{"compound": "orthorhombic Sn4Cu4Pr3", "space_group": "Immm, #71", "system": "(114) slab", "method": "r²SCAN", "surface energy [J/m²]": 1.04}
{"compound": "orthorhombic Sc2YO4", "space_group": "Cmcm, #63", "method": "r²SCAN", "formation energy [eV per atom]": -3.65}
{"compound": "tetragonal Pb2Zr", "space_group": "I4/mcm, #140", "method": "r²SCAN", "volume [Å³ per atom]": 28.3}
{"compound": "cubic Sn2Gd2O7", "space_group": "Fd-3m, #227", "method": "r²SCAN", "bulk modulus [GPa]": 185, "observed": "bulk modulus = 192.8 GPa (powder, ultrasonic resonance)"}
{"compound": "trigonal Ta2Ge2C", "space_group": "P-3m1, #164", "method": "r²SCAN", "computed band gap [eV]": 0.00}
{"compound": "orthorhombic Ga2RuMg3", "space_group": "Immm, #71", "method": "r²SCAN", "magnetic moment [μB per atom]": 0.00}
{"compound": "orthorhombic Fe6MnSi", "space_group": "Cmmm, #65", "method": "r²SCAN", "density [g/cm³]": 7.47, "energy above competing phases [meV/atom]": 84, "cohesive energy [eV/atom]": 4.54, "states at Fermi level [per eV per atom]": 0.53}
{"compound": "orthorhombic Mo2Ti6N9", "space_group": "Imm2, #44", "system": "(011) slab", "method": "r²SCAN", "surface energy [J/m²]": 1.18}
{"compound": "hexagonal CsC9", "space_group": "P6/mmm, #191", "system": "(0001) slab", "method": "r²SCAN", "surface energy [J/m²]": 0.06}
{"compound": "tetragonal Zr2NaN3", "space_group": "I4/mmm, #139", "system": "neutral nitrogen vacancy, N-rich limit", "method": "r²SCAN", "formation energy [eV]": 3.48}
{"compound": "tetragonal Nb2HfO6", "space_group": "P42/mnm, #136", "method": "r²SCAN", "computed least direct gap [eV]": 0.34}
{"compound": "orthorhombic Mo2ThMnMg2Ba6O18", "space_group": "Immm, #71", "method": "r²SCAN", "shear modulus [GPa]": 74, "Young's modulus [GPa]": 186}
{"compound": "Co2C", "space_group": "Pnnm", "method": "r²SCAN", "shear modulus [GPa]": 115, "Young's modulus [GPa]": 299}
{"compound": "trigonal SnGa5TlTa22C16", "space_group": "P3m1, #156", "method": "r²SCAN", "formation energy [eV per atom]": -0.60}
{"compound": "orthorhombic Nb3NaO8", "space_group": "Pmmn, #59", "method": "HSE06", "computed band gap [eV]": 4.22}
{"compound": "monoclinic In2HgLi2S5", "space_group": "Cm, #8", "method": "r²SCAN", "magnetic moment [μB per atom]": 0.00}
{"compound": "rock-salt KF", "method": "r²SCAN, at 300 K with vibrations", "volume at 300 K with vibrations by r2SCAN [Å³ per atom]": 19.40, "observed": "volume = 19.11 Å³/atom (diffraction)"}
{"compound": "tetragonal InTlSb2", "space_group": "I-42d, #122", "method": "r²SCAN+rVV10", "volume [Å³ per atom]": 35.7}
{"compound": "tetragonal CsGe6Nb24Te24", "space_group": "P4/m, #83", "method": "r²SCAN+rVV10", "volume [Å³ per atom]": 29.1}
{"compound": "LuSc22MoSe24S24", "space_group": "P1", "method": "HSEsol", "density [g/cm³]": 4.35, "energy above competing phases [meV/atom]": 78}
{"compound": "tetragonal Zn4Li3SbS8", "space_group": "P-4, #81", "method": "r²SCAN", "formation energy [eV per atom]": -0.94}
{"compound": "triclinic Rh6Na11KF36", "space_group": "P1, #1", "method": "r²SCAN", "formation energy [eV per atom]": -2.36}
{"compound": "Ba2GaTaO6", "space_group": "P63mc", "method": "HSE06", "computed band gap [eV]": 5.38}
{"compound": "Ba2SnB6S12", "space_group": "R-3", "method": "DD-RSH-CAM", "computed band gap by DD-RSH-CAM [eV]": 2.84}
{"compound": "Nb4Co3NiSn4", "space_group": "P-43m", "system": "(310) surface, no spin", "method": "r²SCAN", "surface energy [J/m²]": 2.23}
{"compound": "tetragonal Fe2LaSi2C", "space_group": "I4/mmm, #139", "method": "PBEsol", "computed band gap [eV]": 0.00}
{"compound": "tetragonal ZnCdMg2Te4", "space_group": "P-42m, #111", "method": "r²SCAN+rVV10", "bulk modulus [GPa]": 43}
{"compound": "η-Ti3N2", "space_group": "R-3m, #166", "method": "r²SCAN", "formation energy [eV per atom]": -1.67}
{"compound": "orthorhombic Mg2PbO4", "space_group": "Pnma, #62", "method": "r²SCAN", "volume [Å³ per atom]": 11.9}
{"compound": "tetragonal TcSr2LiO6", "space_group": "I4/m, #87", "method": "r²SCAN", "formation energy [eV per atom]": -2.39}
{"compound": "monoclinic W8Cu7PbO32", "space_group": "C2, #5", "method": "r²SCAN+U", "shear modulus [GPa]": 36, "Young's modulus [GPa]": 100}
{"compound": "monoclinic IrNiCa2O6", "space_group": "P21/c, #14", "method": "r²SCAN+U", "largest atomic moment [μB]": 1.66, "magnetisation [T]": 0.00, "lead of parallel spins over the best other order [meV per magnetic atom]": -50}